{"formula": "SrZrSe3", "sg": "Pnma", "xc": "DFT-r2SCAN", "CBM effective mass [m_e]": 0.55}
{"formula": "CoNi5", "sg": "P-62m", "xc": "TM", "net spin moment [Bohr magnetons per atom]": 0.85}
{"formula": "CuAgTlAlS4", "sg": "I-4", "xc": "DFT-HSE06", "enthalpy of formation [eV/atom]": -0.58}
{"formula": "C3H6O", "sg": "P2_1/c", "xc": "DFT (LDA)", "computed Eg (direct) [eV]": 3.275}
{"formula": "RbSbV2O6", "sg": "I-42m", "xc": "DFT-PBEsol", "remark": "doubtful", "enthalpy of formation [eV/atom]": -1.94}
{"formula": "FeBa2F6", "sg": "I4/mmm", "case": "spins ferromagnetic", "xc": "DFT-PBEsol", "net spin moment [Bohr magnetons per atom]": 0.44}
{"formula": "SnTiBa2O6", "sg": "P4/mmm", "xc": "DFT (LDA)", "V/N [Å³ per atom]": 13.0}
{"formula": "PbFeBa2O6", "sg": "Fm-3m", "case": "at 12 GPa", "xc": "LAK", "remark": "not the ground state", "N(E) within ~0.2 eV of EF [states/eV per atom]": 0.107, "DOS spin polarization near EF [%]": 99.46, "largest local spin magnetic moment μ_spin [μB]": 3.473}
{"formula": "InNa5F8", "sg": "R-3m", "case": "started as R-3m", "xc": "DFT-r2SCAN", "enthalpy of formation [eV/atom]": -2.94}
{"formula": "ordered LiTaSe0.5Te1.5", "sg": "P3m1", "case": "at 4 GPa", "xc": "DFT-PBEsol", "computed E_gap [eV]": 0.56}
{"formula": "SiO2", "sg": "P6_222", "xc": "rigid-ion Morse (force field)", "V/N [Å³ per atom]": 13.8, "lab value": "volume = 13.23 Å³/atom (diffraction)"}
{"formula": "Bi2MnSr3O9", "sg": "P-3m1", "xc": "DFT-PBEsol", "enthalpy of formation [eV/atom]": -1.94}
{"formula": "rhombohedral Al4C3", "sg": "R-3m", "case": "+2.25% shear strain between [0001] and [11-20]", "xc": "DFT-HSE06", "remark": "doubtful", "CBM effective mass [m_e]": 0.35}
{"formula": "CdI2-type YbI2", "sg": "P-3m1", "xc": "TM", "remark": "4f levels left out", "hole conductivity effective mass (directional harmonic mean) [m_e]": 0.923}
{"formula": "MnN2S2", "sg": "P-3m1", "xc": "rev-vdW-DF2", "net spin moment [Bohr magnetons per atom]": 0.57}
{"formula": "RhAs", "sg": "Pnma", "case": "+1.6% uniaxial strain along [001]", "xc": "DFT-r2SCAN", "computed E_gap [eV]": 0.00, "lab value": "unstrained RhAs (B31, Pnma): band gap = 0 eV (a metal, no gap)"}